Calculated properties

Crystal  Space group  Case  Theory  Theoretical band gap [eV]  experiment
Mg4CdO5  I4/m  on the lattice of Mg4ZnO5  HSEsol  4.15  -
BiO₆Pb₂Ta  Pmm2  -  LAK  1.70  -
wurtzite AsIn  -  -  HSE06  0.48  AsIn (wurtzite, P63mc): band gap 0.48 eV (nanostructure, 10 K, polarized photocurrent spectroscopy)
ScNbO4  Cmmm  -  AM05  1.96  ScNbO4 (monoclinic wolframite-type, P2/c): band gap 4.8 eV (powder, UV-vis diffuse reflectance)
Se₄SnZr  I4̄  +4.5% (110) biaxial strain  HSE06@PBE  1.60  -
ordered CdS₀.₆Se₀.₂Te₀.₂  Imm2  -  HSE06+D3(BJ)  1.32  -
GeS₄Sb₂  R3m  -1.5% (0001) biaxial strain  rev-vdW-DF2  0.18  -
CInScTa  P3m1  P3m1 atomic arrangement with 17% mixed pairs  PBEsol  0.00  -
GeSi2  Cm  +1.5% biaxial strain in the (001) plane  HSE06@PBE  0.79  -
Cd2SSe  P-4m2  +4.5% biaxial strain in the (001) plane, other dimensions held  PBE0@PBE  2.08  -
BaO₆PbTi₂  Amm2  -  PBEsol  2.27  -
Si₈Ti₂VZr  Pmm2  -  LDA  0.00  -
F₂HLi  R3̄m  -  PBEsol  7.95  -
Al₃C₅Zr₃  P6₃/mmc  +2% (0001) biaxial strain  PBEsol  0.00  unstrained Al3C5Zr3 (P63/mmc): band gap 0 eV (metallic, no gap)
ordered Mg₀.₇₅Cd₀.₂₅F₂  Cmmm  +1.5% axial strain in the [100] direction  PBE0@PBE  7.83  -
ordered Ga₀.₅Al₀.₅N  P3m1  -  PBEsol  2.73  -